| Formula | Symmetry | System | observed | Theory | Remark | V/N [Å³ per atom] |
|---|---|---|---|---|---|---|
| NiB | Cmcm | -1.5% strain applied along the [010] axis | unstrained NiB (Cmcm): volume 8.02 Å³/atom (diffraction) | MACE-MPA-0 (machine-learned potential) | - | 7.9 |
| Mg2GeO4 | Imma | - | Mg2GeO4 (Fd-3m): volume 10.01 Å³/atom (diffraction) | DFT (PBEsol) | - | 10.4 |
| Zn3InGaSe6 | R3m | - | - | GAM | - | 26.5 |
| CsKTeBr4I2 | I-4m2 | - | - | DFT (PBEsol) | - | 37.4 |
| ZnCdHgO3 | P1 | - | - | DFT-LDA | - | 14.4 |
| Mg2CdHg4S7 | R3m | +1% biaxial strain in the (0001) plane | - | HSE06 hybrid DFT | - | 25.2 |
| MgPtPdSn | Pmmm | - | - | DFT (PBEsol) | - | 16.6 |
| CrSnO2 | P6_3/mmc | ε_biax = +0.75% in the (11-20) plane | - | HISS | - | 13.2 |
| IrSb | P63/mmc | - | - | MS1 | - | 19.2 |
| Au7Ga | Fm-3m | - | - | r2SCAN+SOC | - | 17.2 |
| N | Cmcm | -1.5% uniaxial strain along [010] | - | HSE06+D3 | doubtful: two programs disagree under rev-vdW-DF2 | 21.1 |
| Sc4GeSe2Te | P2/m | - | - | MACE-MPA-0 (machine-learned potential) | - | 22.0 |
| Cu3As | Pm-3m | - | Cu3As (P-3c1): volume 13.48 Å³/atom (diffraction) | PET-MAD-S 1.6 (machine-learned potential) | - | 23.0 |
| Na2CdI4 | Cmmm | - | - | MACE-MPA-0 (machine-learned potential) | - | 38.5 |
| GaS | R3m | - | GaS (P63/mmc): volume 21.57 Å³/atom (diffraction) | PET-OMat-S+D3(BJ) (machine-learned potential) | - | 21.4 |
| karrooite (MgTi2O5) | - | - | volume 11.37 Å³/atom (diffraction) | mBEEF | - | 11.3 |
| CrB-type NbB | Cmcm | - | volume 11.39 Å³/atom (diffraction) | DFT (PBEsol) | - | 11.2 |
| Pd | - | ε_biax = -1.5% in the (111) plane | unstrained Pd (Fm-3m): volume 14.75 Å³/atom (diffraction) | optB86b-vdW | - | 14.7 |
| TaTi2W3 | Amm2 | - | - | r2SCAN meta-GGA | - | 16.4 |
| Cu2In | Cmcm | ε_biax = +1% in the (001) plane | - | r2SCAN meta-GGA | - | 15.1 |
| BaAlSb2O8 | P-3m1 | - | - | SCAN+rVV10 | - | 16.3 |
| Ag4SiGeSe6 | Cm | - | - | MACE-MPA-0 (machine-learned potential) | - | 26.2 |
| Ti2V2NiZn | I-4m2 | - | - | DFT (PBEsol) | - | 13.8 |
| In4BAs2PSb2 | Cm | ε_biax = -2.4% in the (001) plane | - | DFT-LDA | - | 25.1 |